{"compound": "tetragonal CuAlSe2 (copper aluminum diselenide)", "space_group": "P42/m", "system": "under biaxial strain of +2.25% in the (001) plane", "method": "r2SCANh", "theoretical bandgap energy [eV]": 3.58, "lab value": "unstrained CuAlSe2 (chalcopyrite, I-42d): band gap = 2.7 eV (298 K)"}
{"compound": "tetragonal Zn3Zr2Nb", "space_group": "P4/mmm", "method": "OFR2", "DOS within ~0.4 eV of EF [states/eV per atom]": 0.687}
{"compound": "trigonal Si5C", "space_group": "P3m1", "system": "under biaxial strain of +0.8% in the (0001) plane", "method": "PBEsol", "remark": "without LO-TO splitting", "top zone-centre optical mode [cm⁻¹]": 721}
{"compound": "rhombohedral SiP (silicon phosphide)", "space_group": "R3m", "method": "r2SCAN+D3(BJ)", "a-axis length [angstrom]": 3.507, "unit-cell edge length c [angstrom]": 22.89, "density [g/cm3]": 2.413, "avg. NN distance rNN [angstrom]": 2.257, "average distance from Si to its 4 nearest neighbors [angstrom]": 2.282, "lab value": "SiP (Cmc21): density = 2.4 g/cm³ (powder)"}
{"compound": "hexagonal Sr3Na3P2Sb", "space_group": "P-62m", "method": "PET-OMAD-S (machine-learned potential)", "volume per atom [Å³/atom]": 26.6}
{"compound": "cubic ordered MgTe0.25Se0.75", "space_group": "Pm-3m", "method": "LDA", "MgSe–MgTe mixing energy (Fm-3m endmembers as reference) [meV/atom]": 43.87}
{"compound": "trigonal Zn5CdSe3Te3", "space_group": "P3m1", "method": "PBEsol", "bulk modulus B [GPa]": 53}
{"compound": "cubic RuHf3CN3", "space_group": "Pm-3m", "method": "MACE-MPA-0 (machine-learned potential)", "longitudinal acoustic velocity (polycrystalline average) [km s⁻¹]": 5.928, "polycrystalline transverse sound velocity [km s⁻¹]": 3.297, "Debye temperature from elastic constants [K]": 484.3}
{"compound": "alpha-tellurium dioxide", "method": "r2SCAN+D3(BJ)-ATM", "average ε∞": 5.008, "mean long-wavelength refractive index": 2.238, "birefringence Δn (ne − no)": 0.142, "lab value": "electronic permittivity = 5.38 (alpha, tetragonal paratellurite, single crystal, along c, 300 K, FT-IR reflectance), refractive index = 2.26 (at 633 nm), size of the birefringence = 0.16 (paratellurite, single crystal, at 589 nm)"}
{"compound": "monoclinic Ge3S5Se", "space_group": "Cm", "method": "HISS+SOC", "theoretical bandgap energy [eV]": 1.15}
{"compound": "rhombohedral CaC6", "method": "HSE06", "E_form [eV/atom]": -0.07}
{"compound": "1T-palladium diselenide", "system": "-2% strain applied along the [0001] axis", "method": "MACE-MPA-0 (machine-learned potential)", "lowest optical phonon frequency at Γ (imaginary shown as negative) [cm⁻¹]": 96.34}
{"compound": "rhombohedral ordered Cd0.2Zn0.8S0.4Te0.6", "space_group": "R3m", "method": "WC", "directionally averaged hole effective mass (harmonic mean) [m_0]": 0.212}
{"compound": "hexagonal BiTeF", "space_group": "P63mc", "method": "PET-MAD-S 1.6 (machine-learned potential)", "bulk modulus B [GPa]": 26}
{"compound": "pyrochlore lutetium titanate", "method": "r2SCAN+D3(BJ)-ATM", "volume per atom [Å³/atom]": 11.3}
{"compound": "rhombohedral Ba2BN2I", "space_group": "R-3m", "method": "r2SCAN", "electron band mass [m_0]": 0.40}
{"compound": "trigonal GaCsSbH", "space_group": "P3m1", "method": "PET-OMat-S (machine-learned potential)", "remark": "without LO-TO splitting", "top zone-centre optical mode [cm⁻¹]": 1496}
{"compound": "tetragonal La3O4At", "space_group": "P4/mmm", "method": "r2SCAN+D3(BJ)-ATM", "E_form [eV/atom]": -3.49}
{"compound": "rhombohedral Ge3Sn6C", "space_group": "R3m", "method": "r2SCAN+SOC", "volume per atom [Å³/atom]": 27.5}
{"compound": "cubic FeSc3O", "space_group": "Pm-3m", "method": "SOGGA11", "volume per atom [Å³/atom]": 16.9}
{"compound": "tetragonal Al2AgAsSe2", "space_group": "I-4m2", "method": "vdW-DF-C09", "theoretical Eg^dir [eV]": 0.895}
{"compound": "Pb2CdSn2S5", "space_group": "R-3m", "system": "+1.5% biaxial strain in the (0001) plane, other dimensions held", "method": "r2SCAN", "strain energy [meV/atom]": 4.697, "mean in-plane normal stress in the tension-positive convention [GPa]": 1.984}
{"compound": "monoclinic ordered AcAl0.5In0.5Te2", "space_group": "Pm", "method": "LDA", "directionally averaged hole effective mass (harmonic mean) [m_0]": 0.254, "AcAlTe2–AcInTe2 mixing energy (P21/m endmembers as reference) [meV/atom]": 7.609}
{"compound": "rhombohedral Sn5Al6", "space_group": "R-3c", "method": "MACE-MPA-0 (machine-learned potential)", "c44 [GPa]": 7.58, "Poisson's ratio (Voigt–Reuss–Hill average)": 0.398, "longitudinal acoustic velocity (polycrystalline average) [km s⁻¹]": 3.762, "polycrystalline transverse sound velocity [km s⁻¹]": 1.547, "Debye temperature from elastic constants [K]": 176.4}
{"compound": "KNaCu2TeSe", "space_group": "C2/m", "method": "PBEsol", "E_form [eV/atom]": -0.56}
{"compound": "rhombohedral RbSbTe2", "space_group": "R3m", "method": "HSE06", "theoretical bandgap energy [eV]": 1.06}
{"compound": "cubic Hf3Ru4Si", "space_group": "Im-3m", "method": "PET-OMAD-S (machine-learned potential)", "volume per atom [Å³/atom]": 15.4}
{"compound": "tetragonal PtAg", "space_group": "P4/nmm", "method": "LDA", "volume per atom [Å³/atom]": 15.3}
{"compound": "cubic MoV", "space_group": "Pm-3m", "system": "m/n superlattice, m = 1, n = 1", "method": "PET-OMAD-S (machine-learned potential)", "volume per atom [Å³/atom]": 14.0}
{"compound": "tetragonal ZnCuCa4", "space_group": "P4/mmm", "method": "PBEsol", "c33 [GPa]": 44.32, "c44 [GPa]": 15.87, "unscreened plasma energy averaged over polarisation directions [eV]": 4.169, "basal-plane Drude plasma energy ħω_p [eV]": 4.127, "Drude plasma energy ħω_p along the c axis [eV]": 4.251, "orientation-averaged ρλ product [10⁻¹⁶ Ω m²]": 14.67}
{"compound": "orthorhombic ZrMo2O8 (zirconium molybdate)", "space_group": "Pmn21", "system": "-1% strain applied along the [010] axis", "method": "PBEsol", "remark": "without LO-TO splitting", "top zone-centre optical mode [cm⁻¹]": 999}
{"compound": "Fe3Pt6MnNi2", "space_group": "C2/m", "method": "PBEsol", "remark": "not the ground state", "volume per atom [Å³/atom]": 13.4}